First-principles data

Within r²SCAN, V2GaSn2 (Cmce) is found to have a calculated band gap of 0.00 eV.

BiInTe2 (R-3m) was studied in r²SCAN+rVV10 (remark: without spin-orbit coupling), where its calculated band gap equals 0.00 eV.

(HPOCl3)(AsF6) (Pnma) was studied in HSE06, where its calculated band gap equals 6.94 eV.

orthorhombic lanthanum borate was studied in DD-r²SCANH with spin-orbit coupling, where its calculated band gap equals 8.08 eV.

In experiments on CsMgCl3 (P63/mmc), the band gap is 8.5 eV. Within an optimally tuned hybrid with spin-orbit coupling, hexagonal cesium magnesium trichloride (P6_3/mmc) is found to have a calculated band gap of 8.87 eV.

Within r²SCAN, GdPdZn2 (Cmcm) is found to have a calculated band gap of 0.00 eV.

Ba2PCl (R-3m) was studied in HSE06, where its calculated band gap equals 1.90 eV.

FeWO4Cl (P4/nmm) was studied in r²SCAN+U+rVV10, where its calculated band gap equals 2.71 eV.